Simulation summary

Within GGA-PBE, MgCo2Ni2B4 (No. 115) is found to have a ΔE_f of -0.26 eV atom⁻¹.

Within GGA-PBE, Sr2ScRuO6 (No. 14) is found to have a computed bandgap of 0.14 eV.

NiMnCr2O6 (No. 146) was studied in r²SCAN, where its maximum local magnetic moment equals 2.61 μB, its saturation magnetization equals 0.86 T and its energy advantage of parallel spin alignment over the best alternative arrangement equals -49 meV per magnetic atom.

sodium hexabromoplatinate(IV) (Na2PtBr6) (No. 148) was studied in r2SCAN+rVV10, where its computed bandgap equals 1.90 eV.

Within r²SCAN, PbYMn2O6 (No. 26) is found to have a net magnetic moment μ of 0.70 μB per atom.

Hg5Te2I2 (No. 12) was studied in rev-vdW-DF2, where its cell volume per atom equals 38.0 Å³ per atom.

Ac2NiCoO6 (No. 123) was studied in r2SCAN+U, where its net magnetic moment μ equals 0.30 μB per atom.

Within r²SCAN, Hf2OsB2 (No. 127) is found to have a bulk modulus K of 250 GPa.

Within r2SCAN+rVV10, Li2TcI6 (No. 148) is found to have a maximum local magnetic moment of 2.34 μB, a saturation magnetization of 0.00 T and an energy advantage of parallel spin alignment over the best alternative arrangement of -11 meV per magnetic atom.

Li2LuCuCl6 (No. 163) was studied in HSE, where its computed E_g (direct) equals 4.77 eV.

NaSr2MnH6 (Fm-3m) was studied in r²SCAN, where its ΔE_f equals -0.43 eV atom⁻¹.

Within r2SCANh, CsAlTiS4 (No. 82) is found to have a net magnetic moment μ of 0.00 μB per atom.

Within PBEsol+DMFT at 600 K with a fixed double counting, Mn4Ge (No. 87) (double counting: fixed, kelvin: 600) is found to have a magnetic-ion character at the poorer band edge in DMFT, set to 0 if gapless or if a wide band determines the gap of 0.0 %.

Within r²SCAN, LiRhIrAs (No. 129) is found to have a net magnetic moment μ of 0.00 μB per atom.

KPd2O3 (No. 166) was studied in GGA-PBE, where its net magnetic moment μ equals 0.00 μB per atom.

Cu2ZnTiSe4 (I-42m) was studied in r²SCAN, where its cell volume per atom equals 22.0 Å³ per atom.

Sr2BeN2 (I4/mmm) was studied in the RPA on formation and cohesion (on PBEsol's orbitals), where its E_f (RPA) equals -0.92 eV atom⁻¹ and its E_coh (RPA) equals 4.08 eV atom⁻¹.

Within r²SCAN, InAlSnCl6 (Pna21) is found to have a density of 2.86 g/cm^3, an E_hull (compound itself excluded from the hull) of 42 meV atom⁻¹ and an energy of cohesion of 3.28 eV atom⁻¹.

Within r2SCAN+rVV10, ferric chloride (FeCl3) (No. 12) is found to have a ΔE_f of -1.11 eV atom⁻¹. In the lab, FeCl3 (BiI3 type, R-3) shows a formation enthalpy of -95.46 kcal/mol (298 K).

Within r²SCAN, Mn3CBi (No. 221) is found to have a cell volume per atom of 14.8 Å³ per atom.

Within r²SCAN, LiRu2Cl6 (No. 162) is found to have a net magnetic moment μ of 0.11 μB per atom.

Sc3CNCl2 (No. 10) was studied in r2SCAN+rVV10, where its cell volume per atom equals 15.9 Å³ per atom.

Co4Be3As (No. 229) was studied in r²SCAN, where its cell volume per atom equals 9.3 Å³ per atom.

Within GGA-PBE, NiRh3Pt (No. 8) is found to have a density of 13.54 g/cm^3, an E_hull (compound itself excluded from the hull) of 31 meV atom⁻¹, an energy of cohesion of 5.50 eV atom⁻¹ and an electronic density of states at the Fermi level N(E_F) of 1.67 per eV per atom.

Within GGA-PBEsol, TlAgCdSe2 (No. 10) is found to have a fully quasi-harmonic average linear thermal expansivity at 300 K using the PBEsol functional of 33.5 ppm/K and a magnitude ratio of negative to positive mode contributions to the CTE at 300 K (PBEsol) of 3 %.

CoAl3O6 (R3) was studied in PBEsol, harmonic, where its minimum PBEsol ω_opt at Γ (< 0 if imaginary) equals 209 cm⁻¹, its ω_max(Γ) (PBEsol, no NAC) equals 773 cm⁻¹, its lowest phonon frequency at cell-doubling q-points (PBEsol, negative if imaginary) equals 102 cm⁻¹, its most negative phonon frequency (PBEsol, 0 if no imaginary modes) equals 0 cm⁻¹, its ω_max (PBEsol phonons) equals 814 cm⁻¹ and its PBEsol mean phonon frequency ⟨ω⟩ equals 478 cm⁻¹.

Zn5Se4S (R3m) was studied in HSE, where its computed E_g (direct) equals 2.46 eV. When ZnS0.2Se0.8 (P63mc) is measured, the band gap is 2.84 eV (nanostructure, UV-vis absorption edge).

cuprous ferrite (CuFeO2) (No. 76) was studied in r²SCAN, where its maximum local magnetic moment equals 3.54 μB, its saturation magnetization equals 0.00 T and its energy advantage of parallel spin alignment over the best alternative arrangement equals -343 meV per magnetic atom. When CuFeO2 (delafossite, rhombohedral, R-3m) is measured, the saturation moment per atom is 1.25 μB (powder, in a saturating field, 8 K, pulsed-field magnetization). When CuFeO2 (R-3m) is measured, the ordered moment is 4.4 μB (for Fe, by neutron diffraction).

Within r2SCAN+rVV10, CuTeSeBr (No. 19) is found to have a net magnetic moment μ of 0.00 μB per atom.

SrNi2Sn2 (I4/mmm) was studied in r²SCAN, where its cell volume per atom equals 21.5 Å³ per atom.

Within r2SCAN+rVV10, LaCuO2Br (No. 63) is found to have a computed E_g (direct) of 1.60 eV.

Within r²SCAN, Rb2FeO3 (No. 15) is found to have a density of 4.53 g/cm^3 and an energy of cohesion of 4.07 eV atom⁻¹.